{"formula": "BC2N", "sg": "P3m1, No. 156", "xc": "r²SCAN", "energy of formation [eV/atom]": -0.4}
{"formula": "Nb4Ba3O12", "sg": "I4/mmm, No. 139", "xc": "r²SCAN", "energy of formation [eV/atom]": -3.1}
{"formula": "GeAs2 (germanium diarsenide)", "sg": "P-3m1, No. 164", "xc": "r²SCAN", "energy of formation [eV/atom]": 0.2}
{"formula": "Ba2YInSe5", "sg": "P-1", "xc": "r²SCAN+rVV10", "energy of formation [eV/atom]": -1.9}
{"formula": "BaSrYPaO6", "sg": "R3", "xc": "r²SCAN", "energy of formation [eV/atom]": -3.6}
{"formula": "GdCoO3", "sg": "Pnma", "xc": "r²SCAN", "energy of formation [eV/atom]": -2.5}
{"formula": "α-CdSO4", "sg": "Pmn21", "xc": "r²SCAN+rVV10", "energy of formation [eV/atom]": -1.6, "experimental value": "formation enthalpy = -933.2 kJ/mol (powder, standard thermochemical table)"}
{"formula": "Co2As", "sg": "P4/nmm", "xc": "r²SCAN", "energy of formation [eV/atom]": 0.0, "experimental value": "Co2As (phase not stated): formation enthalpy = -13.5 kcal/mol, or -0.195 eV/atom (298 K)"}